- Li2GaAlO4 [C2/m, No. 12]: PW91 calculated smallest direct gap 4.740 eV
- CdSnO2 [P4mm], at 2 GPa: HSE06 hybrid DFT calculated smallest direct gap 1.669 eV
- PtSe [P4_2/m, No. 84]: HSE03 calculated smallest direct gap 0.973 eV
- ordered MgS0.5Se0.5 [P-4m2, No. 115]: GW (G₀W₀@PBE) calculated smallest direct gap 4.275 eV
- ordered Ga0.4Al0.6P [I-4m2, No. 119], same cell size and shape as Ga2Al3As5: DFT (PBE) calculated smallest direct gap 1.327 eV
- tin dioxide [P6_222, No. 180]: HSE06@PBE calculated smallest direct gap 3.742 eV [experiment: SnO2 (P42/mnm): band gap 3.5 eV (approximate)]
- trigonal selenium, -1% (11-20) biaxial strain: PBE+D3(BJ) calculated smallest direct gap 0.553 eV [experiment: unstrained Se (P3221): smallest direct gap 1.95 eV (at an unstated temperature)]
- scheelite-type sodium perrhenate: r2SCAN+rVV10 calculated smallest direct gap 3.816 eV
- ordered Sn0.5Si0.5O2 [P2, No. 3], -1.5% strain applied along the [100] axis: PBE+D3(BJ) calculated smallest direct gap 2.295 eV
- PbFe2TiO6 [R3, No. 146], same cell size and shape as PbFe2SnO6: DFT (PBE) calculated smallest direct gap 0.832 eV
- CdPSe3, ultrathin sheet: HSE06@PBE calculated smallest direct gap 2.622 eV
- Zr2TiGeO8 [Cm, No. 8], -3.6% (010) biaxial strain: DFT (PBEsol) calculated smallest direct gap 3.147 eV
- omeiite (OsAs2): GW (G₀W₀@PBE) calculated smallest direct gap 1.283 eV
- ordered Hg0.5Zn0.5Se [P3m1, No. 156]: LAK calculated smallest direct gap 0.369 eV
- cubic perovskite lead metastannate, at a pressure of 6 GPa: GW (G₀W₀@PBE) calculated smallest direct gap 3.914 eV [experiment: PbSnO3 (Fd-3m) at ambient pressure: band gap 2.8 eV (powder, UV-vis diffuse reflectance)]
- KLaTi2O6 [Amm2], +1% biaxial strain in the (001) plane: PBEsol+U calculated smallest direct gap 2.357 eV
- Ba2ZrSnO6 [Fm-3m, No. 225]: HSE06@PBE calculated smallest direct gap 5.586 eV [experiment: BaZr0.5Sn0.5O3 (alloy, Pm-3m): band gap 4.2 eV (UV-vis diffuse reflectance at room temperature)]
- Pb3S2Se [P-3m1, No. 164]: HSE06 hybrid DFT calculated smallest direct gap 0.898 eV
- ordered Mg0.375Zn0.625O [P3m1, No. 156], +3% strain applied along the [1-100] axis: HSE06@PBE calculated smallest direct gap 2.848 eV
- Pb2SnSSe2 [Immm, No. 71]: r2SCAN+rVV10 calculated smallest direct gap 0.161 eV
- rhombohedral LaGaO3 [R-3c], +1.5% uniaxial strain along [0001], other dimensions held: r2SCAN+D4 calculated smallest direct gap 4.568 eV [experiment: unstrained LaGaO3 (Pnma): band gap 4.4 eV]
- orthorhombic Li2NiO2: r2SCAN meta-GGA calculated smallest direct gap 1.691 eV
- GeSi3O8 [C2], -1.5% uniaxial strain along [010]: RPBE calculated smallest direct gap 4.503 eV
- silicon: GW (G₀W₀@PBE) calculated smallest direct gap 3.179 eV [experiment: smallest direct gap 3.4 eV (300 K)]